BeZn₄Se₅ [I4̄, #82] by r²SCAN → atomic volume 21.5 A^3/atom
Sr₃SeTe₂ [P3̄m1, #164] by PBEsol+D3(BJ) → conduction-band effective mass 0.36 m_e
BaS3 [Aea2], -2.4% uniaxial strain along [010] by r²SCAN → static dielectric constant ε0 9.8
Co₂SbAsSe₂ [P2₁, #4] by r2SCAN+rVV10 → computed Eg^dir 0.832 eV
NbNi₅ [F4̄3m, #216], 4 GPa by GGA-PBEsol → frequency of the lowest Γ-point optical mode (negative values denote imaginary frequencies) 99.02 cm⁻¹
SrO₂ [Immm, #71], 7.5 GPa by r²SCAN → atomic volume 14.2 A^3/atom [experiment: SrO2 (I4/mmm) at ambient pressure: volume 13.76 Å³/atom (diffraction)]
ZrRh₂Cu [P4/mmm, #123] by SCAN → mean density of states in a window of roughly ±0.2 eV centred on EF 0.858 states/eV per atom, mean carrier speed at the Fermi energy 3.018 10⁵ m/s
Y6Zn4AlGa [C2/m] by r²SCAN → frequency of the lowest Γ-point optical mode (negative values denote imaginary frequencies) 70.79 cm⁻¹
AgCuCdSiSe₄ [I4̄, #82], uniaxial ε_[110] = +3.6%, ε⊥ = 0 by r2SCAN+D3(BJ) → computed Eg^dir 0.518 eV
WNi₂ [P6/mmm, #191] by r2SCAN+rVV10 → computed energy gap 0.00 eV
LiHfIrGe [F4̄3m, #216] by HSE12 → computed Eg^dir 2.644 eV
Fe₂CoIr₆ [P3̄1m, #162] by PBEsol+SOC → mean density of states in a window of roughly ±0.2 eV centred on EF 1.041 states/eV per atom, maximum local spin moment 2.426 μB, maximum magnitude of the site-projected orbital moment 0.093 μB